Formula; Symmetry; Case; expt.; Functional; ΔE_f [eV per atom]
Sr₂ZnAl; R3m, rhombohedral; -; -; rev-vdW-DF2; -0.20
hcp Tm; P63/mmc; no spin; -; r²SCAN+D4; 0.02
Nb2N; Pnma; no spin; Nb2N (phase not stated): formation enthalpy = -246.9 kJ/mol, or -0.853 eV/atom (298 K); r2SCAN meta-GGA; -0.98
Pb3SiO8; P3221; -; -; r2SCAN meta-GGA; -1.26
MoO(PO4); P4/n; -; -; r²SCAN+U; -2.25
yavapaiite-type SrGe(PO₄)₂; C2/m, monoclinic; -; -; r2SCAN meta-GGA; -2.55
LiAg₃Au₃; Cmmm, orthorhombic; -; -; r2SCAN meta-GGA; -0.21
Sr₄Ta₂Nb₄O₁₃; I4/mmm, tetragonal; spin-paired calculation; -; r2SCAN meta-GGA; -2.90
Tc₃FeAl₄; Pmma, orthorhombic; -; -; r2SCAN meta-GGA; -0.32
Dy₃Co₃Cu; Cmcm, orthorhombic; -; -; r2SCAN meta-GGA; -0.16
scheelite-type lead(II) tungstate; I4₁/a, tetragonal; -; formation enthalpy = -1121 kJ/mol (298 K, Kubaschewski's thermochemical tables); r2SCAN meta-GGA; -2.08
AgCd₂InS₄; Pmn2₁, orthorhombic; -; -; HSE06 hybrid DFT; -0.67